Calculated properties

Q: What does PET-OMat-S (machine-learned potential) give for SnBi (space group I-4m2) (+2.4% biaxial strain in the (100) plane)?
A: The energy difference ΔE with respect to the unstrained lattice is 3.866 meV/atom and the average in-plane normal stress (+ tensile, − compressive) is 0.997 GPa.

Q: What does r2SCAN+rVV10 give for Pb2ZrTiO6 (space group P4mm) (P4mm order with 33% unlike pairs) (remark: doubtful: it relaxed to a cell whose proportions differ from the given one's by over 8%)?
A: The average volume per atom is 13.5 Å^3/atom.

Q: What does PBE+D3(BJ) give for yttrium triiodide (space group P-31m, no. 162)?
A: The formation energy is -1.76 eV atom⁻¹.
Measurements on YI3 (R-3) find a formation enthalpy of -147.4 kcal/mol (298 K).

Task: estimate the DFT (PBEsol) result for ScN (space group Fm-3m) (on the lattice of TiN).
Answer: bulk modulus 428 GPa
When ScN (Fm-3m) is measured, the bulk modulus is 221 GPa (powder, synchrotron XRD in a diamond anvil cell to 53.9 GPa).

Q: What does PBE+U give for ReFeCaO6 (space group Pc, no. 7)?
A: The lattice parameter a is 5.353 Å, the unit-cell parameter b is 5.484 Å, the unit cell dimension c is 9.327 Å and the conventional unit-cell parameter β is 125.0 deg.

Q: What does DFT (PBEsol) give for ScSi2TaO8 (space group I-4m2, no. 119) (remark: doubtful: it includes the strain energy of another functional's geometry)?
A: The formation energy is -3.07 eV atom⁻¹.

Task: estimate the DFT (PBEsol) result for InSc4N5 (space group I4/mmm, no. 139) ((001) biaxial strain, ε = +1.5%) (remark: doubtful: the gap is so narrow that the bands may be inverted).
Answer: electron effective mass m* 0.25 m₀

Task: estimate the DFT (PBE) result for Al3BN4 (space group P-43m, no. 215).
Answer: directional harmonic mean hole mass ⟨1/mh*⟩⁻¹ 0.770 m₀